Computed values

Sr2YAgSe4 in P2/m, neutral Y vacancy, 32-atom cell by r2SCAN → average outward displacement of the defect's nearest neighbors 0.161 Å, maximum host-atom displacement 0.217 Å
In₂Au₅ in No. 15, (110)-oriented surface, 9.6 Å film by r2SCAN (remark: doubtful: it includes the strain energy of another functional's geometry) → surface energy per unit area 0.63 J/m2
SnGaMg₄ in No. 123 by SevenNet-l3i5 (machine-learned potential) → bulk elastic modulus 45 GPa
ordered PtSe₁.₆Te₀.₄ in No. 164, neutral Pt vacancy (site 2 of 3), 45-atom cell by r2SCAN+D3(BJ)+SOC → density of states within about 0.4 eV of the Fermi energy 0.246 states/eV per atom
cubic Laves phase Co₂Ti, Ga-for-Ti substitution, 1 in 8 by r2SCAN → a 6.569 Å, mean distance between the dopant and its 16 nearest neighbours 2.745 Å, volumetric strain based on volume per atom -0.427 %
Al₇Zn₄Y₃ in No. 12, Ga-for-Zn substitution (9-fold site), 1 in 12 by r2SCAN+SOC → density of states within about 0.4 eV of the Fermi energy 0.334 states/eV per atom
cubic antiperovskite Ca₃GeO in No. 221 by r2SCAN → a 4.715 Å [measured: a = 4.728 Å (diffraction)]
Mo₆TaTi₂ in No. 12, (010)-oriented surface, 19.8 Å film by optB88-vdW → vacuum work function 4.40 eV
AgAu₂ in No. 141, neutral Au vacancy (next to 6 Ag and 6 Au), 24-atom cell, Ag-rich by optB88-vdW (remark: doubtful: it includes the strain energy of another functional's geometry) → formation energy E_f 0.64 eV
InGaPSb in I212121, S substituting for P, 1 in 8 by r2SCAN (remark: doubtful) → substitution energy 0.19 eV
ordered Ga₀.₅Al₀.₅P₀.₂₅As₀.₇₅ in No. 25 by HSEsol → theoretical largest eigenvalue gap in the neighborhood of the Fermi level 1.877 eV, theoretical E_LUMO − E_HOMO 1.877 eV
BaRh2Sb in R-3m, (10-10) surface, 6.5 Å film by r2SCAN+rVV10 → surface energy per unit area 1.43 J/m2
Y3AsS2 in P-3m1, (11-20) surface, 7.9 Å film by HSE06 → theoretical VBM–CBM gap 0.00 eV
Fe6Ge2P in P-62m by LDA → density of states within about 0.4 eV of the Fermi energy 0.838 states/eV per atom, electron spin polarization in an energy window around EF -77.99 %, largest local spin magnetic moment μ_spin 2.346 μB
CaPd2SiP in I4mm, (100) surface, 8.2 Å film by PBEsol → average distance from each atom to its closest neighbor 2.459 Å, extent of the slab's atomic coordinates along the surface normal 6.397 Å, shortest interatomic contact 2.265 Å
Ga₈PdMg₂ in No. 123, neutral Mg vacancy, 33-atom cell by HSE06 → density of states within about 0.4 eV of the Fermi energy 0.304 states/eV per atom
Cr₃V₁₃ in No. 38, neutral vanadium vacancy (site 5 of 7), 32-atom cell by HSE12s → density of states within about 0.4 eV of the Fermi energy 0.964 states/eV per atom
RhLa₂, (11-20) thin film, about 8 Å thick, with Ce for the outermost La by optPBE-vdW → magnetic moment 0.38 μB/atom
4H-carborundum, As-for-C substitution (site 2 of 2), 1 in 36 by r2SCAN+D3(BJ)-ATM (remark: doubtful: the cell isn't fully relaxed) → theoretical largest eigenvalue gap in the neighborhood of the Fermi level 2.351 eV, theoretical E_LUMO − E_HOMO 0.000 eV [measured: undoped SiC (4-layer polytype, P63mc): band gap = 3.27 eV (optical)]
MgCa₃S₃O in No. 38 by MACE-MPA-0 (machine-learned potential) → mean atomic volume 21.2 Å³ per atom
MoMg₃O₆ in No. 148, neutral interstitial Mg, 40-atom cell, from the pure elements by HSE06 → formation energy E_f -1.18 eV
AlGa₄N₂P₃ in No. 160, Pb-for-Ga substitution (site 3 of 4), 1 in 12 by LDA → density of states within about 0.4 eV of the Fermi energy 0.175 states/eV per atom
ordered Sn₀.₅Ge₀.₅Te in No. 26, free-standing 2D crystal, 2 layers by rVV10 (remark: doubtful: the cells may differ in a second way, such as a distortion that only some of them made, so their differences needn't come from the stated change) → energy of cleavage 0.50 J/m2
Ni₅TiSi in No. 123, Fe-for-Ni substitution (12-fold site), 1 in 20 by r2SCAN → substitution energy 1.08 eV
Ti3Sb in I4/mcm, (101) surface, 11.6 Å film by r2SCAN+SOC → vacuum work function 3.65 eV
Ti2PtNiGe2 in P-4m2, Si substituting for Ge, 1 in 8 by r2SCAN → theoretical largest eigenvalue gap in the neighborhood of the Fermi level 0.456 eV, theoretical E_LUMO − E_HOMO 0.456 eV
Ti5C4O in Immm by r2SCAN → mean atomic volume 10.1 Å³ per atom
In₂Sb₄Se₄Te₅ in No. 8, free-standing 2D crystal, 1 layer by HSE06+D3(BJ) → theoretical lowest direct band-gap energy E_dir 1.049 eV
Al₄Ni₂ScCa in No. 38 by r2SCAN → theoretical VBM–CBM gap 0.00 eV
Ni₅AlPt₈Hf₂ in No. 12, close pair by r2SCAN (remark: doubtful: the cells may differ in a second way, such as a distortion that only some of them made, so their differences needn't come from the stated change) → binding energy Eb of the defect pair (negative for attraction) 0.227 eV
Al₅Ga₂Sb₇ in No. 160 by N12 (remark: doubtful: it includes the strain energy of another functional's geometry) → ΔEf -0.05 eV atom⁻¹
SnPt₃Sr₂ in No. 166, neutral H interstitial, 24-atom cell, from the pure elements by HSE06 (remark: doubtful: it includes the strain energy of another functional's geometry) → formation energy E_f -0.01 eV